Simulation summary

formula & symmetry & system & functional & theoretical direct gap E_g,dir [eV] & lab value \\
\hline
tetragonal YPb2NbO6 & P4/mmm & at the lattice parameters of ScPb2NbO6 & DFT-PBEsol & 0.596 & - \\
orthorhombic NaCuH2O2 & Pccm & - & hybrid DFT (HSE06) & 1.786 & - \\
K2PdCl4 & P4/mmm & -0.75% biaxial strain in the (001) plane & DFT (r2SCAN) & 1.786 & unstrained K2PdCl4 (P4/mmm): optical gap 1.83 eV (single crystal, 8 K, optical absorption) \\
trigonal ordered Mg0.5Cd0.5Se & P3m1 & - & HSE06@PBE & 2.113 & - \\
orthorhombic ordered Ba0.5Sr0.5TiO3 & Pmm2 & - & hybrid DFT (HSE06) & 3.599 & Ba0.5Sr0.5TiO3 (alloy, Pm-3m): smallest direct gap 3.96 eV (film, optical transmittance) \\
tetragonal anhydrous magnesium chloride (MgCl2) & P4_2/mnm & (001)-plane biaxial strain: +2% & HSE06@PBE & 5.894 & unstrained MgCl2 (R-3m): band gap 9.2 eV \\
Ag2TaNbO6 & R3 & - & HSE06@PBE & 4.033 & - \\
orthorhombic ordered Ga0.125Al0.875N & Pmm2 & under uniaxial strain of +1.5% in the [001] direction & DFT-PBEsol & 3.169 & - \\